{"formula": "SrCoRhO₄", "sg": "Pnma, orthorhombic", "xc": "r2SCAN meta-GGA", "net magnetic moment μ [μB per atom]": 0.0}
{"formula": "Sc3FeC4", "sg": "Immm", "xc": "r2SCAN meta-GGA", "formation energy [eV atom⁻¹]": -0.5}
{"formula": "Li₅Ag₃Mg₄Ge₄Te₁₆", "sg": "P4̄, tetragonal", "xc": "HSE06 hybrid DFT", "calculated E_g [eV]": 1.6}
{"formula": "Rh₂Ir", "sg": "Pnma, orthorhombic", "xc": "HSE06 hybrid DFT", "mean atomic volume [Å^3/atom]": 14}
{"formula": "MgWMo₂N₆", "sg": "R3m, rhombohedral", "case": "(112̄0) surface", "xc": "r2SCAN meta-GGA", "electron work function [eV]": 3.6}
{"formula": "CdI2-type silicon disulfide", "xc": "r2SCAN+rVV10", "crystal density [g/cm3]": 2.79, "formation energy with respect to competing phases [meV per atom]": 98, "atomization energy per atom [eV atom⁻¹]": 4.31, "expt.": "SiS2 (Ibam): density 2020 kg/m³ (298 K), cohesive energy 4.21 eV per atom (heats of formation)"}
{"formula": "PbMgSi₂O₆", "sg": "C2/c, monoclinic", "xc": "r2SCAN meta-GGA", "net magnetic moment μ [μB per atom]": 0.0}
{"formula": "AlS", "sg": "Pnma", "xc": "time-dependent r2SCAN", "main EELS peak energy (TDDFT) [eV]": 17.5}
{"formula": "Sr₂Se₇O₁₆", "sg": "P1, triclinic", "xc": "DFT (PBEsol)", "formation energy [eV atom⁻¹]": -1.2}
{"formula": "BaHfTe₃", "sg": "Pnma, orthorhombic", "case": "(101) surface", "xc": "r2SCAN meta-GGA", "remark": "may be polar", "surface formation energy [J/m2]": 0.5}
{"formula": "SrGa₂O₄ (strontium gallate)", "sg": "P2₁/m, monoclinic", "xc": "r2SCANh", "calculated minimum vertical gap between the valence and conduction bands [eV]": 4.90, "crystal density [g/cm3]": 5.75, "formation energy with respect to competing phases [meV per atom]": 57}
{"formula": "CaInO₂", "sg": "R3̄m, rhombohedral", "case": "(011̄5) surface", "xc": "r2SCAN meta-GGA", "remark": "perhaps lowered by a distortion", "surface formation energy [J/m2]": 0.0}
{"formula": "Pt₃Al₅Ge", "sg": "P3m1, trigonal", "xc": "r2SCAN with the coupling to phonons", "r2SCAN Sommerfeld coefficient [mJ/(mol K²)]": 10.34}
{"formula": "MoZn₂", "sg": "P6₃/mmc, hexagonal", "case": "(112̄2) surface", "xc": "DFT (PBEsol)", "surface formation energy [J/m2]": 2.1}
{"formula": "ScTiN₂", "sg": "R3̄m, rhombohedral", "xc": "r2SCAN+rVV10", "mean atomic volume [Å^3/atom]": 10}
{"formula": "RhIr₄", "sg": "Immm, orthorhombic", "xc": "time-dependent r2SCAN", "main EELS peak energy (TDDFT) [eV]": 34.0}
{"formula": "HfMo₃O₈", "sg": "P3m1, trigonal", "xc": "r2SCAN meta-GGA", "crystal density [g/cm3]": 7.18, "formation energy with respect to competing phases [meV per atom]": 35, "atomization energy per atom [eV atom⁻¹]": 6.33}
{"formula": "C40 TaSi2", "sg": "P6222", "case": "(10-13) surface", "xc": "r2SCAN+rVV10", "surface formation energy [J/m2]": 2.7}
{"formula": "Y₂H₃F", "sg": "Pn3̄m, cubic", "xc": "r2SCAN meta-GGA", "crystal density [g/cm3]": 4.46, "formation energy with respect to competing phases [meV per atom]": 98, "atomization energy per atom [eV atom⁻¹]": 4.19, "DOS at E_F [per eV per atom]": 0.28}
{"formula": "SiTe (silicon monotelluride)", "sg": "Fm3̄m, cubic", "xc": "r2SCAN+rVV10", "formation energy [eV atom⁻¹]": 0.3}
{"formula": "cubic K₂Sn₂O₃", "xc": "TASK", "calculated difference between the minimum direct gap and the fundamental gap with the TASK functional [eV]": 0.04}
{"formula": "Li3PtGe2", "sg": "I41/amd", "xc": "r2SCAN meta-GGA", "mean atomic volume [Å^3/atom]": 14}
{"formula": "MnV₅O₁₂", "sg": "Pm, monoclinic", "xc": "derived from displacements and Berry phases for the dielectric response (r2SCAN+U)", "mean polar phonon frequency [cm-1]": 137}
{"formula": "Tl₂O (thallium(I) oxide)", "sg": "P6₃mc, hexagonal", "xc": "HSE06 with spin-orbit coupling", "Rashba contribution to the spin texture at the conduction band edge (HSE06) [%]": 0.00}
{"formula": "massicot (lead(II) oxide)", "xc": "r2SCAN meta-GGA", "net magnetic moment μ [μB per atom]": 0.0}
{"formula": "FeNi₂Cu", "sg": "P4/mmm, tetragonal", "xc": "DFT (PBEsol)", "phonon-limited electrical resistivity at 300 K in the lowest-resistivity direction [uOhm cm]": 2.86, "mean spin polarisation of the phonon-limited current [%]": 90, "magnitude of the average transport spin polarization (electron–phonon scattering only) [%]": 90, "highest spin polarisation of the phonon-limited conductivity along any direction [%]": 90}
{"formula": "TaB (tantalum monoboride)", "sg": "Pnma, orthorhombic", "xc": "r2SCAN meta-GGA", "crystal density [g/cm3]": 14.16, "formation energy with respect to competing phases [meV per atom]": -65, "atomization energy per atom [eV atom⁻¹]": 7.95, "DOS at E_F [per eV per atom]": 0.18, "expt.": "TaB (orthorhombic, Cmcm): density 14.2 g/cm³ (298 K)"}
{"formula": "TiSb₂ (titanium diantimonide)", "sg": "I4/mcm, tetragonal", "xc": "r2SCAN+rVV10", "mean atomic volume [Å^3/atom]": 21, "expt.": "volume 21.51 Å³/atom (293 K, diffraction)"}
{"formula": "Rb₂ZrF₅", "sg": "P4/mmm, tetragonal", "xc": "r2SCAN+rVV10", "mean atomic volume [Å^3/atom]": 21}
{"formula": "Zr₇TaN₈", "sg": "P6₃/mmc, hexagonal", "xc": "r2SCAN meta-GGA", "formation energy [eV atom⁻¹]": -1.8}
{"formula": "HgZn3Se4", "sg": "Pmn21", "xc": "HSE06 hybrid DFT", "calculated minimum vertical gap between the valence and conduction bands [eV]": 1.70}
{"formula": "MgSnO₂F₂", "sg": "Pmmm, orthorhombic", "xc": "r2SCAN meta-GGA", "bulk elastic modulus [GPa]": 141}